Computed values

We ran PBE on substitutional N on the O site (N$_\text{O}$) (next to 2 Zr) in ordered Hf$_{0.5}$Zr$_{0.5}$O$_{2}$ (space group No. 115) (1 out of 16) and found that its cell length a is 3.630 angstrom, its unit-cell parameter c is 5.224 angstrom, its mean dopant–neighbour distance over the 2 closest atoms is 2.090 angstrom and its ΔV/V (per-atom volumes) is 0.728 %.
We ran vdW-DF2 on a sheet of ordered Sn$_{0.5}$Ge$_{0.5}$Bi$_{2}$Te$_{4}$ (space group No. 8) (1 monolayer) (remark: doubtful: it includes the strain energy of another functional's geometry) and found that its formation energy is -0.07 eV per atom.
When C$_{2}$HfNb (space group No. 59) is calculated with r2SCAN, the N(E) within ~0.2 eV of E$_{F}$ is 0.293 states/eV per atom.
When δ′-NNb (space group No. 194) is calculated with r2SCAN+rVV10, the atomic volume is 10.6 Å³ per atom. Experimentally, NNb (P63/mmc) has a volume of 10.55 Å³/atom (diffraction).
We ran PBEsol on a neutral Fe vacancy in half-Heusler TaFeSb (space group F-43m) (24-atom cell, from the pure elements) and found that its formation energy E$_{f}$ is 3.54 eV.
We ran LDA on AlCu (space group C2/m) (remark: doubtful: it includes the strain energy of another functional's geometry) and found that its formation energy is -0.15 eV per atom. When AlCu (η2, C2/m) is measured, the formation enthalpy is -39.9 kJ/mol, or -0.207 eV/atom.
We ran PBE on CaI2 (space group Pnnm) (remark: doubtful: it includes the strain energy of another functional's geometry) and found that its formation energy is -1.74 eV per atom. In experiments on CaI2 (P-3m1), the formation enthalpy is -535.9 kJ/mol, or -1.851 eV/atom (298 K).
We ran PBEsol on a (11$\bar{2}$0) slab of geikielite (MgO$_{3}$Ti) (space group No. 148) (5.1 Å thick film) and found that its computed E$_{gap}$ is 3.24 eV. Experimentally, bulk MgO3Ti (R-3) has a band gap of 3.7 eV (298 K).